Simulation summary

cubic cadmium selenide (F-43m) / HSEsol / calculated minimum vertical band gap 1.442 eV; vs experiment: band gap 1.7 eV (zincblende, 300 K)
AgBiS2 (R-3m) / r2SCAN+D4 / calculated minimum vertical band gap 1.463 eV
α-beryllium sulphate / GLLB-SC / calculated minimum vertical band gap 11.48 eV
GaAl2P2Sb (Cm) / GW (G0W0@PBE) / calculated minimum vertical band gap 1.453 eV
CaMg2Sb2 (P-3m1), under biaxial strain of +1% in the (0001) plane, other dimensions fixed / DFT-HSE06 / calculated minimum vertical band gap 1.861 eV
galena (lead sulphide) / GW (G0W0@PBE) / calculated minimum vertical band gap 0.588 eV; vs experiment: smallest direct gap 0.41 eV (rocksalt, 300 K)
Ga2NP (Pmc2_1) / DFT-PBE / calculated minimum vertical band gap 0.271 eV
TiSiC2 (P3m1), +2% strain applied along the [1-100] axis / TPSS (remark: doubtful: the k-points may have missed a band edge, or a crossing of bands) / calculated minimum vertical band gap 1.134 eV
aluminium hydride (R-3c), under biaxial strain of +2% in the (10-10) plane, other dimensions fixed / PBE0 / calculated minimum vertical band gap 4.167 eV; vs experiment: unstrained AlH3 (R-3c): optical gap 3.72 eV (powder, UV-vis diffuse reflectance absorption edge)
wurtzite boron nitride, -1.2% (10-10) biaxial strain / GW (G0W0@PBE) / calculated minimum vertical band gap 10.29 eV; vs experiment: BN (hexagonal (h-BN), P63/mmc): smallest direct gap 6.45 eV (film, doped, 300 K, photocurrent excitation spectroscopy)
SnGeO4 (Cmmm) / HSE06@PBE / calculated minimum vertical band gap 2.761 eV
GaAlN2 (R3m) / HSE06@PBE / calculated minimum vertical band gap 4.018 eV